1. NaErMgCl6 in Fdd2, element: Na, temperature: 600, vacancies: 2: PET-OMat corrected by r²SCAN+rVV10, by classical dynamics (remark: an upper limit) log₁₀ D*(Na) (value or upper bound, 600 K, 2% Na vacancies, MD with a DFT-corrected MLIP) -6.71 cm²/s, logarithm of the sodium ion conductivity (or its upper limit) at 600 K with 2% vacancies on the sodium sublattice -2.43 log₁₀ of S/cm
2. Si: silicon with 2 Na and 1 H added, and 1 Si removed, in charge state −1, structure 5e8800: our DFT code (PBEsol) relative energy (starting structure = 0) 0.11 eV
3. Lu2C in R-3m, (10-17) surface: DFT (PBE) surface energy σ 1.11 J/m2
4. 10 µm of 2H-SiC, doped to 7e15 cm⁻³: VASP (PBE) V_(BR) 1010 V, E_max at breakdown 1.63 MV/cm, E-field for an electron avalanche coefficient of 10⁴ cm⁻¹ 1.77 MV/cm
5. SmErRh2Ga4 in Amm2: DFT (r2SCAN) E_form -0.84 eV per atom
6. β-HgCu2I4: HSE06+D3 calculated Eg^dir 1.86 eV, calculated density 6.39 g/cc, energy above the lowest-energy combination of other phases -2 meV per atom [experiment: density 6.009 g/cm³; HgCu2I4 (I-42m): band gap 1.96 eV (film, optical measurement)]
7. threefold vacancy beside Sn in HfO2 at Δμ(O) = −2 eV: hybrid DFT (HSE06) thermal depth of the first trapped electron 2.30 eV, first-electron relaxation energy 1.68 eV, photoionization energy of the first trapped electron 3.98 eV, Eb 0.417 eV
8. HfRhAu2 in Pmmn, (001) surface: RPBE DFT-RPBE adsorption energy E_ads of H -0.21 eV, CO adsorption energy (RPBE) -0.91 eV, relative adsorption energy Ead(H) − Ead(CO) at the RPBE level 0.70 eV